Computed values

alpha-Zr$_2$N$_2$S, (11$\bar{2}$0) biaxial strain, ε = +2.4% by DFT-PBEsol -> mean atomic volume 14.7 Å3/atom [measured: unstrained Zr2N2S (P-3m1): volume 14.43 Å³/atom (diffraction)]
Ti$_2$ZrV$_2$N$_5$ in Cm by PET-OMat-S (machine-learned potential) -> mean atomic volume 9.9 Å3/atom
Ge$_2$V$_2$Te$_5$ in P$\bar{3}$m1 by DFT-PBEsol -> spin polarisation in the vicinity of the Fermi level 95.67 %, maximum site-projected spin moment 1.963 μB
Sn$_3$CdTe$_4$ in P$\bar{4}$3m by SevenNet-l3i5 (machine-learned potential) (remark: without LO-TO splitting) -> highest phonon wavenumber at q = 0 (without LO–TO splitting) 119 cm^-1